Computed values

When CoNi₃Pd (space group Imm2) (-1.2% uniaxial strain along [001]) is calculated with DFT-PBEsol, the longest distance from Co to its first shell of neighbours is 2.709 Å and the mean transverse strain is 0.393 %. We ran SevenNet-l3i5 (machine-learned potential) on Au₄CoMg₃ (space group I4/mmm) (remark: without LO-TO splitting) and found that its highest zone-center phonon frequency is 253 cm-1. When CsCl-type CsBr (space group Pm-3m) (-1.6% biaxial strain in the (110) plane) is calculated with evGW0@r²SCAN, the calculated smallest direct gap is 7.330 eV. In the lab, unstrained CsBr (Pm-3m) shows a band gap of 7.3 eV. When MnGeSe4 (space group C2/m) (on the lattice of MnGeS4) is calculated with DFT-HSE06, the calculated band gap is 0.00 eV. We ran MACE-MPA-0 (machine-learned potential) on Cu₆Pd₂Pt (space group C2/m) and found that its lowest optical phonon at the zone centre (negative if imaginary) is 66.96 cm⁻¹. When Au₃PdZr₂ (space group P4mm) is calculated with mBEEF, the density of states within about 0.2 eV of the Fermi level is 0.330 states/eV per atom. When beta-MoGe2 (space group I4/mmm) is calculated with DFT-PBEsol, the elastic Debye temperature is 531.1 K. When C₆FeK₂MnN₆ (space group Fm3̄m) is calculated with DFT-PBEsol, the formation energy is -0.13 eV/atom. When HgPbTe₂ (space group P4̄m2) is calculated with DFT-PBEsol (remark: without LO-TO splitting), the highest zone-center phonon frequency is 117 cm-1. When Cr₂GaRu₃ (space group P4/mmm) is calculated with DFT-r2SCAN, the density of states within about 0.2 eV of the Fermi level is 0.839 states/eV per atom, the spin polarisation near the Fermi level is 87.18 % and the largest spin moment on one atom is 2.026 μB. When Se₅Te₃V₄ (space group Pm) is calculated with DFT-PBEsol, the formation energy is -0.52 eV/atom. We ran DFT-PBEsol on Co₂Hf₂InIr₂Sn (space group P4̄m2) and found that its formation energy is -0.52 eV/atom. We ran PBEsol+DMFT on PtPd2Tl (space group P4/mmm) (+1.6% biaxial strain in the (001) plane) and found that its largest lasting moment of a d shell in the paramagnet is 0.037 μB, its largest instantaneous moment of a d shell is 0.714 μB and its mass enhancement of the quasiparticles is 1.034. When O₈TiW₂ (space group P3̄m1) (on the lattice of ZrW2O8) is calculated with LDA+U, the calculated smallest direct gap is 2.627 eV. When Mo₂O₆TiV (space group R3) (+2% uniaxial strain along [0001]) is calculated with mBEEF (remark: doubtful), the net magnetic moment is 0.31 μB/atom. When LaO₆SbZr (space group P312) is calculated with vdW-DF-C09, the mean electron effective mass is 0.55 m_e. When AsB₂Sb (space group Cm) (+1% uniaxial strain along [100]) is calculated with r²SCAN-L, the hole mass (harmonic mean over directions) is 0.290 m_e, the energy relative to the unstrained cell is 1.128 meV/atom and the uniaxial stress, positive in tension is 2.366 GPa. When AlNi₄Si₃Y₂ (space group P4̄m2) (-1.6% biaxial strain in the (001) plane) is calculated with BEEF-vdW (remark: doubtful), the density of states within about 0.2 eV of the Fermi level is 0.565 states/eV per atom. When O₄TiV (space group Pmc2₁) is calculated with PBEsol+U, the largest spin moment on one atom is 1.072 μB. We ran SevenNet-0 (machine-learned potential) on H₆Sr₂Zn (space group P3̄m1) and found that its formation energy is -0.38 eV/atom. When Ge₂Mg₃O₆Zn (space group P4mm) is calculated with DFT (LDA) (remark: doubtful: it includes the strain energy of another functional's geometry), the formation energy is -1.76 eV/atom. We ran DFT-PBEsol on Fe₃Ni₂PdPt₂ (space group Pmmm) and found that its lattice constant a is 3.655 Å, its lattice constant b is 3.722 Å, its lattice constant c is 7.408 Å, its density is 12.88 g/cm³ and its mean distance to the nearest neighbour is 2.567 Å. We ran PET-OMat-S (machine-learned potential) on Cu₂SnTe₃ (space group Cc) (-2% uniaxial strain along [001]) and found that its volume is 29.2 Å³/atom. When Cu₃Pt (space group Pm3̄m) (+1.5% uniaxial strain along [110]) is calculated with r²SCAN-L, the density of states within about 0.2 eV of the Fermi level is 0.421 states/eV per atom. We ran GW (G0W0 from r²SCAN) on Mg₅PbSSe₅ (space group R3) and found that its calculated band gap is 3.02 eV. We ran r²SCAN+D3(BJ) on hcp Ga and found that its volume is 17.5 Å³/atom. As measured, Ga (Cmcm) has a volume of 18.63 Å³/atom (220 K, diffraction). When C₆GeSi₅Sn₂ (space group R3m) (at 2.5 GPa) is calculated with DFT-r2SCAN, the density of states within about 0.4 eV of the Fermi level is 0.090 states/eV per atom. We ran DFT-r2SCAN on AuCu₂In₂NiTa₂ (space group P4̄m2) and found that its density is 12.73 g/cm³, its mean distance to the nearest neighbour is 2.705 Å, its lattice constant a is 4.397 Å, its lattice constant c is 6.573 Å and its mean distance from the Ta site to its 14 nearest neighbours is 2.928 Å. We ran PBEsol+SOC on LaNiO₂ (space group R3̄m) (on the lattice of GdNiO2) (remark: doubtful) and found that its density of states within about 0.2 eV of the Fermi level is 1.153 states/eV per atom. We ran PET-OMat-S (machine-learned potential) on Ce₂Ir₃PdSi₄ (space group P4̄m2) (at 5 GPa) and found that its volume is 16.8 Å³/atom. When fergusonite LaNbO4 (space group C2/c) is calculated with DFT-HSE06 (remark: doubtful), the hole mass (harmonic mean over directions) is 1.720 m_e. When CSe2 (space group P42/mnm) (started as P41212) is calculated with HSE06+D3, the energy relative to the P42/mnm structure is -3.06 meV/atom.